LaAu2InO4 (P-3m1) / r2SCAN+D3(BJ)-ATM / lowest ω_opt(Γ) (< 0 if imaginary): 18.88 1/cm
tetragonal lithium bromide (P42/mnm) / r²SCAN / lowest ω_opt(Γ) (< 0 if imaginary): 15.87 1/cm / direction-averaged optical dielectric constant: 2.575 / direction-averaged n(0): 1.605 / birefringence (ne − no): -0.002; vs measured: LiBr (Fm-3m): electronic permittivity 3.17; LiBr (cubic, Fm-3m): refractive index 1.784 (at 589 nm)
orthorhombic Sc3VO4Cl4 (Fmm2) / HSE06+D3(BJ) / lowest ω_opt(Γ) (< 0 if imaginary): 80.77 1/cm
monoclinic ordered Cu2HgSi0.5Ge0.5S4 (Pm), -0.5% uniaxial strain along [100] / GGA-PBEsol / lowest ω_opt(Γ) (< 0 if imaginary): 32.50 1/cm
tetragonal Sc4Zr2In2ON (I4/mmm) / GGA-PBEsol / lowest ω_opt(Γ) (< 0 if imaginary): 90.17 1/cm
hexagonal InGa2Sb3 (P63mc) / PET-OMAD-S (machine-learned potential) / lowest ω_opt(Γ) (< 0 if imaginary): 23.74 1/cm / orientation-averaged phonon thermal conductivity at room temperature: 8.262 W/(m·K) / lattice thermal conductivity κ⊥ (normal to c) at room temperature: 8.808 W/(m·K) / c-axis component of the lattice thermal conductivity tensor at room temperature: 7.171 W/(m·K) / isotropic average of the lattice thermal conductivity tensor at room temperature in the absence of isotopic disorder: 8.348 W/(m·K)
cubic V6GeAs (Pm-3) / GGA-PBEsol / lowest ω_opt(Γ) (< 0 if imaginary): 152.3 1/cm / electron-phonon mass enhancement parameter λ: 0.694 / electronic mean free path ℓ at room temperature: 1.790 nm
orthorhombic Ir2CuAgAl4 (C222) / r²SCAN / lowest ω_opt(Γ) (< 0 if imaginary): 88.99 1/cm
monoclinic Y2Si2S7 (C2/m) / GGA-PBEsol / lowest ω_opt(Γ) (< 0 if imaginary): -157.3 1/cm / direction-averaged optical dielectric constant: 6.360 / direction-averaged n(0): 2.522
monoclinic Zr6Al2GaC3 (C2/m), -3% biaxial strain in the (001) plane / r²SCAN / lowest ω_opt(Γ) (< 0 if imaginary): 94.87 1/cm
tetragonal Hf2WPd (P4/mmm) / GGA-PBEsol / lowest ω_opt(Γ) (< 0 if imaginary): 94.64 1/cm
rhombohedral BeZn3SeTe3 (R3m) / PET-MAD-S 1.6+D3(BJ) (machine-learned potential) / lowest ω_opt(Γ) (< 0 if imaginary): 39.61 1/cm
monoclinic Ag2PbBr4 (C2/m) / r²SCAN / lowest ω_opt(Γ) (< 0 if imaginary): 17.94 1/cm / direction-averaged optical dielectric constant: 4.411 / direction-averaged n(0): 2.100
monoclinic TiNbSe4 (P2/m), -2% biaxial strain in the (001) plane / rVV10 / lowest ω_opt(Γ) (< 0 if imaginary): 106.3 1/cm
trigonal ordered TiMoSe2.5Te1.5 (P3m1), +3% biaxial strain in the (0001) plane / rVV10 / lowest ω_opt(Γ) (< 0 if imaginary): 11.79 1/cm
Mg2SiO4 (I-42d) / GGA-PBEsol / lowest ω_opt(Γ) (< 0 if imaginary): 122.3 1/cm / direction-averaged optical dielectric constant: 2.853 / direction-averaged n(0): 1.689 / birefringence (ne − no): -0.015; vs measured: Mg2SiO4 (forsterite): refractive index 1.67 (at 589 nm, single value for birefringent crystal); Mg2SiO4 (forsterite, Pnma): size of the birefringence 0.035 (at 589 nm)
Ba2Sr2P2O (I4/mmm) / GGA-PBEsol / lowest ω_opt(Γ) (< 0 if imaginary): 45.95 1/cm
β-vanadium pentoxide, +1.2% biaxial strain in the (001) plane / r2SCAN+D3(BJ) / lowest ω_opt(Γ) (< 0 if imaginary): 93.72 1/cm
tetragonal ZnNbPt2 (P4/mmm) / r²SCAN / lowest ω_opt(Γ) (< 0 if imaginary): 88.59 1/cm
tetragonal CrMnAl (I4mm) / GGA-PBEsol / lowest ω_opt(Γ) (< 0 if imaginary): 280.6 1/cm
monoclinic LuYO3 (P21/m) / r²SCAN / lowest ω_opt(Γ) (< 0 if imaginary): 106.6 1/cm / direction-averaged optical dielectric constant: 3.560 / direction-averaged n(0): 1.887
PtNiGe2Si2 (R-3m), +2.4% uniaxial strain along [0001] / r²SCAN / lowest ω_opt(Γ) (< 0 if imaginary): 54.90 1/cm
rhombohedral KFeF6 (R-3m) / r²SCAN / lowest ω_opt(Γ) (< 0 if imaginary): -39.49 1/cm
CdZn3Se3Te (Cm), -1.5% uniaxial strain along [001] / GGA-PBEsol / lowest ω_opt(Γ) (< 0 if imaginary): 29.05 1/cm
rhombohedral barium bismuthate / r²SCAN / lowest ω_opt(Γ) (< 0 if imaginary): -25.94 1/cm
A15 Cr3Ge, -4.5% biaxial strain in the (111) plane, other dimensions held / GGA-PBEsol / lowest ω_opt(Γ) (< 0 if imaginary): 184.1 1/cm
Cd4Zn2SeS3Te2 (C2), -4.5% biaxial strain in the (001) plane / revPBE0 / lowest ω_opt(Γ) (< 0 if imaginary): 34.80 1/cm
trigonal Hg3SSe2 (P3m1), -2.4% uniaxial strain along [11-20] / Stillinger-Weber (force field) / lowest ω_opt(Γ) (< 0 if imaginary): 22.67 1/cm
trigonal BaSrSeSO8 (P3m1), -0.5% biaxial strain in the (10-10) plane / GGA-PBEsol / lowest ω_opt(Γ) (< 0 if imaginary): -55.20 1/cm / direction-averaged optical dielectric constant: 2.603 / direction-averaged n(0): 1.613
orthorhombic Ta3Ru4Cu (Pmmm), +1.5% uniaxial strain along [001] / r²SCAN / lowest ω_opt(Γ) (< 0 if imaginary): 77.75 1/cm
trigonal In4Al2PSb5 (P3m1), +1.5% biaxial strain in the (0001) plane / r²SCAN / lowest ω_opt(Γ) (< 0 if imaginary): 25.69 1/cm
monoclinic Ba2CaNbO6 (C2/m) / GGA-PBEsol / lowest ω_opt(Γ) (< 0 if imaginary): 45.44 1/cm